Computed values

We ran HSE06+BSE on orthorhombic calcium dichloride [#58] and found that its binding energy of the lowest Q = 0 exciton is 1.286 eV, its EX (lowest bright state) is 5.822 eV and its RI at 589 nm (incl. excitons) is 1.852. Experiment gives it a refractive index of 1.605 (hydrophilite, at 589 nm).
When NaAlS2 [I-42d] (on the lattice of AgAlS2) is calculated with HSE06+BSE, the binding energy of the lowest Q = 0 exciton is 0.575 eV, the EX (lowest bright state) is 4.736 eV and the RI at 589 nm (incl. excitons) is 2.125.
We ran G0W0+BSE on monoclinic potassium fluoroselenite (KSeO2F) [#11] and found that its binding energy of the lowest Q = 0 exciton is 2.587 eV, its EX (lowest bright state) is 4.554 eV and its RI at 589 nm (incl. excitons) is 1.584.
We ran HSE06+BSE on cubic lithium tetrathiophosphate (Li3PS4) [#215] and found that its binding energy of the lowest Q = 0 exciton is 1.640 eV and its RI at 589 nm (incl. excitons) is 1.863.
When cubic hydrogen (H) [#205] (at 1 GPa) is calculated with G0W0+BSE, the binding energy of the lowest Q = 0 exciton is 2.867 eV, the EX (lowest bright state) is 12.49 eV and the RI at 589 nm (incl. excitons) is 1.340. In experiments on H2 (P63/mmc) at ambient pressure, the refractive index is 1.13 (at 514 nm, 4.4 K).
When rhombohedral YLi2RbCl6 [#148] is calculated with HSE06+BSE, the binding energy of the lowest Q = 0 exciton is 2.028 eV, the EX (lowest bright state) is 5.061 eV and the RI at 589 nm (incl. excitons) is 1.728.
We ran HSE06+BSE on β-cristobalite-type germanium(IV) oxide [#122] (-1.2% uniaxial strain parallel to [001]) and found that its binding energy of the lowest Q = 0 exciton is 1.158 eV, its EX (lowest bright state) is 4.872 eV and its RI at 589 nm (incl. excitons) is 1.702. Experimentally, unstrained GeO2 (quartz, P3121) has a refractive index of 1.735.
When monoclinic B2ClBr5 [#6] (at 4 GPa) is calculated with HSE06+BSE, the binding energy of the lowest Q = 0 exciton is 1.565 eV and the RI at 589 nm (incl. excitons) is 2.112.
When CsRbS [P63/mmc] is calculated with HSE06+BSE, the binding energy of the lowest Q = 0 exciton is 0.537 eV, the EX (lowest bright state) is 2.950 eV and the RI at 589 nm (incl. excitons) is 2.283.
We ran HSE06+BSE on BNbO4 [F-43m] (-1% biaxial strain in the (001) plane) and found that its binding energy of the lowest Q = 0 exciton is 2.100 eV, its EX (lowest bright state) is 4.465 eV and its RI at 589 nm (incl. excitons) is 1.765.
When trigonal ScCsS2O8 [#164] is calculated with HSE06+BSE, the binding energy of the lowest Q = 0 exciton is 1.458 eV, the EX (lowest bright state) is 5.133 eV and the RI at 589 nm (incl. excitons) is 1.666. Experimentally, ScCsS2O8 (trigonal, anhydrous alum type, P321) has a refractive index of 1.563 (single crystal, at 589 nm, along c).
We ran HSE06+BSE on tetragonal CdRb2F4 [#139] (ε_biax = +0.8% in the (001) plane) and found that its binding energy of the lowest Q = 0 exciton is 1.559 eV, its EX (lowest bright state) is 5.420 eV and its RI at 589 nm (incl. excitons) is 1.554.
We ran G0W0+BSE on cubic GaNaCs2F6 [#225] and found that its binding energy of the lowest Q = 0 exciton is 1.741 eV, its EX (lowest bright state) is 8.244 eV and its RI at 589 nm (incl. excitons) is 1.545.
When ScNbO4 [Pnc2] is calculated with G0W0+BSE, the binding energy of the lowest Q = 0 exciton is 0.714 eV, the EX (lowest bright state) is 4.906 eV and the RI at 589 nm (incl. excitons) is 2.208.
When monoclinic ditantalum pentoxide (Ta2O5) [#12] is calculated with HSE06+BSE (remark: doubtful: a label or description may not fit the structure that was computed), the binding energy of the lowest Q = 0 exciton is 0.730 eV.
We ran HSE06+BSE on rhombohedral ScKC2O6 [#148] and found that its binding energy of the lowest Q = 0 exciton is 1.706 eV, its EX (lowest bright state) is 4.836 eV and its RI at 589 nm (incl. excitons) is 1.795.
We ran G0W0+BSE on h-boron nitride and found that its binding energy of the lowest Q = 0 exciton is 0.844 eV, its EX (lowest bright state) is 6.135 eV and its RI at 589 nm (incl. excitons) is 2.058. When BN (P63/mmc) is measured, the exciton binding energy is 130 meV (hexagonal) and the refractive index is 1.952 (3-coordinated, at 589 nm, mean over crystal directions).
We ran G0W0+BSE on rhombohedral InKC2O6 [#148] (ε_biax = +1.6% in the (0001) plane) and found that its binding energy of the lowest Q = 0 exciton is 1.792 eV, its EX (lowest bright state) is 6.754 eV and its RI at 589 nm (incl. excitons) is 1.638.
When rhombohedral Sr2KO6I [#148] is calculated with HSE06+BSE, the binding energy of the lowest Q = 0 exciton is 2.033 eV and the RI at 589 nm (incl. excitons) is 1.846.
When rhombohedral HgBa2O3 [#166] is calculated with HSE06+BSE, the binding energy of the lowest Q = 0 exciton is 0.956 eV and the RI at 589 nm (incl. excitons) is 2.061.
When rock-salt burnt lime [#225] (ε_biax = -1.6% in the (111) plane) is calculated with HSE06+BSE, the binding energy of the lowest Q = 0 exciton is 0.477 eV, the EX (lowest bright state) is 5.096 eV and the RI at 589 nm (incl. excitons) is 2.045. In the lab, unstrained CaO (Fm-3m) shows a refractive index of 1.837 (single crystal, at 589 nm, 298 K).
When monoclinic HfBaAs2O8 [#12] (at 16 GPa) is calculated with HSE06+BSE, the binding energy of the lowest Q = 0 exciton is 0.742 eV, the EX (lowest bright state) is 4.972 eV and the RI at 589 nm (incl. excitons) is 1.968.
We ran HSE06+BSE on anatase HfO2 [I41/amd] (-1% uniaxial strain along [001]) and found that its binding energy of the lowest Q = 0 exciton is 0.556 eV, its EX (lowest bright state) is 5.759 eV and its RI at 589 nm (incl. excitons) is 2.075. In the lab, unstrained HfO2 (phase not stated) shows a refractive index of 2.08 (at 600 nm, 298 K).
We ran HSE06+BSE on tetragonal Al2B3N5 [#119] and found that its binding energy of the lowest Q = 0 exciton is 0.372 eV and its RI at 589 nm (incl. excitons) is 2.115.
We ran HSE06+BSE on rhombohedral CsO3Cl [#160] (with the lattice vectors of CsO3Br) and found that its binding energy of the lowest Q = 0 exciton is 3.111 eV, its EX (lowest bright state) is 4.921 eV and its RI at 589 nm (incl. excitons) is 1.649. Experiment gives unstrained CsO3Cl (R3m) a refractive index of 1.508 (powder, at 589 nm, along c, grain immersion in white light).
We ran HSE06+BSE on cubic MgCaRb2F6 [#225] and found that its binding energy of the lowest Q = 0 exciton is 1.414 eV and its RI at 589 nm (incl. excitons) is 1.519.
When orthorhombic AlBN2 [#31] (ε_biax = -0.5% in the (001) plane) is calculated with HSE06+BSE, the binding energy of the lowest Q = 0 exciton is 0.362 eV and the RI at 589 nm (incl. excitons) is 2.193.
When MgCl2 [I-42d] is calculated with HSE06+BSE, the binding energy of the lowest Q = 0 exciton is 1.337 eV, the EX (lowest bright state) is 5.527 eV and the RI at 589 nm (incl. excitons) is 1.659. Experimentally, MgCl2 (chloromagnesite) has a refractive index of 1.675 (at 589 nm, single tabulated index).
When orthorhombic AlLiSi2O6 [#21] is calculated with HSE06+BSE, the binding energy of the lowest Q = 0 exciton is 1.264 eV, the EX (lowest bright state) is 6.146 eV and the RI at 589 nm (incl. excitons) is 1.617. When AlLiSi2O6 (spodumene, C2/c) is measured, the refractive index is 1.666 (at 589 nm).
When tetragonal anhydrous magnesium sulfate (MgSO4) [#82] (+1% strain along the [001] axis, no transverse cell relaxation) is calculated with HSE06+BSE, the binding energy of the lowest Q = 0 exciton is 2.030 eV and the RI at 589 nm (incl. excitons) is 1.490. In experiments on unstrained MgSO4 (phase not stated), the refractive index is 1.58 (powder, filler pigment).
When triclinic YCdRbBr5Cl [#1] (-1% uniaxial strain parallel to [001]) is calculated with HSE06+BSE, the binding energy of the lowest Q = 0 exciton is 0.971 eV, the EX (lowest bright state) is 3.676 eV and the RI at 589 nm (incl. excitons) is 1.952.
We ran HSE06+BSE on hexagonal CuLaO2 [#194] (ε_biax = +0.5% in the (0001) plane) (remark: doubtful) and found that its binding energy of the lowest Q = 0 exciton is 0.735 eV, its EX (lowest bright state) is 3.346 eV and its RI at 589 nm (incl. excitons) is 2.284.